First-principles data

Crystal & Symmetry & System & experiment & Method & Remark & Result \\
\hline
tetragonal Bi$_{2}$Te & P4/nmm & at a pressure of 0.5 GPa & - & r²SCAN+D3(BJ) & - & average DOS within approximately ±0.2 eV of the Fermi level 0.537 states/eV per atom \\
cubic CoPtAl$_{2}$ & Fm$\bar{3}$m & constrained to the CoNiAl$_{2}$ lattice & - & MACE-MPA-0 (machine-learned potential) & - & v$_{L}$ (polycrystal) 6.386 km/s; polycrystalline transverse sound velocity 2.916 km/s; elastic Debye temperature θ$_{D}$ 429.7 K \\
monoclinic CuAlCl$_{4}$ & P2/m & - & - & r2SCAN & - & CBM effective mass 0.49 mₑ \\
tetragonal Sn$_{2}$GeC & P$\bar{4}$m2 & - & - & SevenNet-0 (machine-learned potential) & doubtful: it relaxed to a cell whose proportions differ from the given one's by over 8% & elastic modulus C$_{44}$ 21.06 GPa; ν (Hill average) 0.364; Vickers hardness (empirical model) 2.942 GPa; v$_{L}$ (polycrystal) 3.879 km/s; polycrystalline transverse sound velocity 1.792 km/s; elastic Debye temperature θ$_{D}$ 214.4 K \\
monoclinic Ge$_{2}$Si & C2/m & under biaxial strain of +1% in the (001) plane & - & Tersoff (force field) & - & softest optical mode frequency at q = 0 (negative if unstable) 140.8 cm-1 \\
tetragonal Mn$_{2}$Sb & P4/nmm & ferromagnetic & Mn2Sb (P4/nmm): volume = 18.17 Å³/atom (diffraction) & PBEsol & - & volume 15.7 Å³/atom \\
BaCaZr2O6 & Imm2 & - & - & PBE & - & lattice parameter along the a axis 5.908 angstrom; b lattice parameter 8.227 angstrom; c-axis length 5.855 angstrom; volumetric mass density 5.320 g/cc; mean nearest-neighbor separation 2.188 angstrom; closest interatomic contact involving zirconium 2.092 angstrom \\
hcp Ge & P63/mmc & - & Ge (P63/mmc): highest zone-centre phonon = 299.4 cm⁻¹ (nanostructure, doped, polarised micro-Raman at room temperature) & r2SCAN & without LO-TO splitting & highest Γ-point phonon frequency 101 cm-1 \\
δ-WN & P-6m2 & +1.5% biaxial strain in the (0001) plane & unstrained WN (P-6m2): a = 2.89, c = 2.83 Å (diffraction); unstrained WN (hexagonal, P-6m2): density = 15940 kg/m³ & PBEsol & - & lattice parameter along the a axis 2.890 angstrom; c-axis length 2.845 angstrom; volumetric mass density 15.96 g/cc; mean nearest-neighbor separation 2.193 angstrom; d$_{min}$(N–first shell) 2.193 angstrom; longest center-to-vertex distance in the N coordination polyhedron 2.193 angstrom \\
PbCaTi2O6 & P4/mmm & - & - & HSE06 & - & calculated smallest valence-to-conduction band gap at the same k-point 3.451 eV \\
trigonal TaS$_{2}$ & P$\bar{3}$m1 & constrained to the HfS$_{2}$ lattice & - & PBE+D3(BJ) & - & mean nearest-neighbor separation 2.523 angstrom; average distance from the Ta site to its 6 nearest neighbors 2.523 angstrom \\
Hg4TeSeS2 & Cm & on the lattice of Cd4TeSeS2 & - & r2SCAN & - & mean nearest-neighbor separation 2.598 angstrom; average distance from the Hg site to its 4 nearest neighbors 2.660 angstrom \\
trigonal ZrNb$_{2}$CN$_{2}$ & P3m1 & - & - & PET-OMAD-S (machine-learned potential) & without LO-TO splitting & highest Γ-point phonon frequency 621 cm-1 \\
HfNCl & R-3m & +1% biaxial strain in the (0001) plane & - & PBE+D3(BJ) & - & E(ε) − E(0) 2.570 meV/atom; mean in-plane normal stress in the tension-positive convention 2.508 GPa \\
antiperovskite Sr$_{3}$SnO & Pm$\bar{3}$m & - & - & SevenNet-l3i5 (machine-learned potential) & - & formation energy per atom -1.52 eV per atom \\
monoclinic LaScBr$_{4}$Cl$_{2}$ & Pm & uniaxially strained by +1.5% along [001], zero transverse strain & - & SCAN & - & CBM effective mass 1.97 mₑ \\
trigonal ZrTi$_{2}$N$_{3}$ & P$\bar{3}$m1 & - & - & PBEsol & - & lattice parameter along the a axis 3.063 angstrom; c-axis length 7.491 angstrom; volumetric mass density 6.248 g/cc; mean nearest-neighbor separation 2.146 angstrom; d$_{min}$(Zr–first shell) 2.241 angstrom; longest center-to-vertex distance in the Zr coordination polyhedron 2.241 angstrom \\
monoclinic ordered Ge$_{0.5}$Si$_{0.5}$O$_{2}$ & Pc & under biaxial strain of +3% in the (001) plane & - & LDA & - & CBM effective mass 0.54 mₑ \\
hexagonal VN & P6$_{3}$mc & under biaxial strain of +0.5% in the (0001) plane & unstrained VN (Fm-3m): volume = 8.79 Å³/atom (diffraction) & PBE & - & volume 10.8 Å³/atom \\
monoclinic ZrSnS$_{4}$ & P2/m & uniaxially strained by -1% along [001] & - & LDA & - & E(ε) − E(0) 0.715 meV/atom; stress along the uniaxial loading direction (positive for tension) -1.071 GPa \\
monoclinic In$_{4}$GaAlN$_{6}$ & Cm & uniaxially strained by -3.6% along [100], zero transverse strain & - & GFN1-xTB (tight binding) & - & E(ε) − E(0) 8.538 meV/atom; stress along the uniaxial loading direction (positive for tension) -4.995 GPa \\
corundum-type In$_{2}$S$_{3}$ & - & under biaxial strain of +0.8% in the (0001) plane & - & MACE-MPA-0 (machine-learned potential) & - & E(ε) − E(0) 1.259 meV/atom; mean in-plane normal stress in the tension-positive convention 1.103 GPa \\
trigonal ordered AlAs$_{0.5}$Sb$_{0.5}$ & P3m1 & under biaxial strain of -3% in the (0001) plane & - & MS2 & - & calculated smallest valence-to-conduction band gap at the same k-point 1.021 eV \\
Ga3As2Sb & P3m1 & - & - & PET-OMat-S (machine-learned potential) & - & bulk modulus 52 GPa \\